Computed values

compound & symmetry & case & method & result & expt. \\
\hline
Cu1 Ga3 K2 Se6 & C2/c & - & AM05 & lattice parameter along the a axis 11.050 angstrom; lattice parameter b 11.074 angstrom; c lattice constant 20.910 angstrom; lattice angle β 97.66 ° & - \\
C14 TiCr2 & P63/mmc & - & DFT (PBEsol) & bulk modulus K 214 GPa & bulk modulus = 159 GPa (C14) \\
I1 Sb1 Se1 & Pnma & - & HSE06+D3 & lattice parameter along the a axis 8.507 angstrom; lattice parameter b 4.065 angstrom; c lattice constant 10.234 angstrom & a = 8.708, b = 4.131, c = 10.422 Å (on the paper's own axes) \\
cubic AlSb & - & lattice parameters and atomic positions from r2SCAN+rVV10 & PBE0 & theoretical E$_{g}$ 2.39 eV & band gap = 1.6 eV \\
rock-salt LiCl & Fm$\bar{3}$m & using the r²SCAN-relaxed structure & HSE06 hybrid DFT & theoretical E$_{g}$ 7.79 eV & band gap = 9.4 eV (NaCl structure) \\
cubic Gd$_{2}$O$_{3}$ & - & - & DFT (PBEsol) & formation energy -3.54 eV/atom & formation enthalpy = -1819.6 kJ/mol (298.15 K) \\
Cu1 N3 & I4$_{1}$/a & using the r²SCAN-relaxed structure & HSE06 hybrid DFT & theoretical lowest direct bandgap 2.35 eV & band gap = 4.17 eV \\
CsCl-type CsBr & Pm$\bar{3}$m & - & DFT (PBE) & V/N 42.3 Å^3/atom & - \\